S₄Zr₅ [I4/m] by PBEsol => mean atomic volume 20 Å³ per atom
As₄Au₃Ba₄Cu [Imm2] by r2SCAN => mean atomic volume 27 Å³ per atom
Ag₄Bi₃Ca₄Sb [Pm] by PBEsol => mean atomic volume 25 Å³ per atom
Mo₁₀W [C2/m] by MACE-MPA-0 (machine-learned potential) => mean atomic volume 16 Å³ per atom
LaAgSeTe [R-3m] by HSE06 => mean atomic volume 30 Å³ per atom
Cu₄Hf₃Si₂ [P6̄2m] by PET-MAD-S 1.6 (machine-learned potential) => mean atomic volume 15 Å³ per atom
Co₂NbSi₂Ti [Cm] by MACE-MPA-0 (machine-learned potential) => mean atomic volume 15 Å³ per atom
AuPt₂Sr₆ [P3̄1m] by PET-OMat-S (machine-learned potential) => mean atomic volume 40 Å³ per atom
β-Ag₂MoO₄ by PET-OMat-S (machine-learned potential) => mean atomic volume 15 Å³ per atom; vs lab value: volume 14.45 Å³/atom (298 K, diffraction)
ordered B₂CSe₀.₅S₀.₅ [I4̄] by PBEsol => mean atomic volume 9 Å³ per atom
O₆SrTa₂ [C2/m] by OFR2 => mean atomic volume 15 Å³ per atom; vs lab value: O6SrTa2 (Pnma): volume 13.12 Å³/atom (diffraction)
LaLiRhSi₂ [F222] by HSE03 => mean atomic volume 18 Å³ per atom